Simulation summary

Calculations on trigonal Nb2B (#164) (lattice parameters set to Nb2C values) with r2SCAN yield a resistivity–mean free path product in the basal plane of 8.340 10⁻¹⁶ Ω m² and a c-axis resistivity scaling figure of merit (ρ0λ) of 15.57 10⁻¹⁶ Ω m².

With LAK, we obtain for tetragonal YGaN2 (#115) an effective mass of electrons of 0.24 m0.

With LDA, we obtain for Al3BN2P2 (P-4m2) a volume per atom of 12.6 Å3/atom.

Calculations on zinc-blende BP (F-43m) (at 20 GPa) with r2SCAN yield a volume per atom of 10.5 Å3/atom. Measurements on BP (F-43m) at ambient pressure find a volume of 11.77 Å³/atom (diffraction).

With GW (G0W0@PBE), we obtain for rock-salt SrTe (#225) (under 2 GPa pressure) a theoretical bandgap energy of 2.58 eV. When SrTe (Fm-3m) at ambient pressure is measured, the smallest direct gap is 3.6 eV (optical spectroscopy).

Calculations on tetragonal ordered InP0.75As0.25 (#121) with LDA yield a transverse sound velocity vt of the polycrystalline aggregate of 2.530 km/s and a Debye temperature ΘD from the average sound velocity of 286.5 K.

Calculations on alpha-Ti (-3.6% (0001) biaxial strain, out-of-plane dimension fixed) with r2SCAN yield a lowest optical-branch frequency at the BZ center (negative for an imaginary mode) of 137.9 1/cm, a phonon-limited basal-plane resistivity at 300 K of 41.47 uOhm cm, a phonon resistivity ρph parallel to c at T = 300 K of 36.46 uOhm cm and an average distance an electron travels between collisions at 300 K of 3.354 nm. Experimentally, unstrained Ti (P63/mmc) has a resistivity of 48 μΩ cm (single crystal, along c, 273 K). Experimentally, unstrained Ti (α, hexagonal close-packed, P63/mmc) has a resistivity of 45.35 μΩ cm (single crystal, in the basal plane, 298 K).

Calculations on rhombohedral ordered Ga0.25Sc0.25Al0.5N (#166) with PET-OMAD-S (machine-learned potential) yield a volume per atom of 9.3 Å3/atom.

Calculations on Mo (Im-3m) with PBE yield a volume per atom of 15.8 Å3/atom. Experimentally, it has a volume of 15.58 Å³/atom (diffraction).

Calculations on tiemannite (HgSe) with PBE0 (remark: doubtful: the k-mesh, or the interpolation on it, may be too coarse) yield a theoretical minimum vertical band gap of 0.537 eV. Measurements on it find a band gap of 0.0 eV (zero-gap material).

Calculations on rhombohedral GaBP2 (#160) (ε_biax = +1% in the (0001) plane) with r²SCAN+rVV10 yield a theoretical minimum vertical band gap of 1.401 eV.

Calculations on tetragonal WCu2Pt (#123) with r2SCAN (remark: without LO-TO splitting) yield a maximum zone-center phonon frequency (no LO-TO splitting) of 198 1/cm.

Calculations on hexagonal TaC2 (#191) with SCAN yield a density of electronic states g(E) within roughly 0.2 eV on either side of the Fermi level of 0.428 states/eV per atom and a ⟨vF⟩ of 7.945 10⁵ m/s.

Calculations on B2 ScRu (+1% (001) biaxial strain, out-of-plane dimension fixed) with PBEsol yield a resistivity–mean free path product in the basal plane of 6.456 10⁻¹⁶ Ω m², a c-axis resistivity scaling figure of merit (ρ0λ) of 6.317 10⁻¹⁶ Ω m², an E(ε) − E(0) of 3.515 meV atom⁻¹ and an average in-plane stress (σxx + σyy)/2 (tensile > 0) of 3.462 GPa.

Calculations on tetragonal HfAl3 (#139) (lattice parameters set to TiAl3 values) with PBEsol yield a phonon-limited basal-plane resistivity at 300 K of 8.137 uOhm cm, a dimensionless electron–phonon coupling λel-ph of 0.181 and an average distance an electron travels between collisions at 300 K of 18.84 nm.

Calculations on L12 LaPd3 (#221) (ε_biax = -3.6% in the (001) plane) with r2SCAN yield a lowest optical-branch frequency at the BZ center (negative for an imaginary mode) of 85.72 1/cm.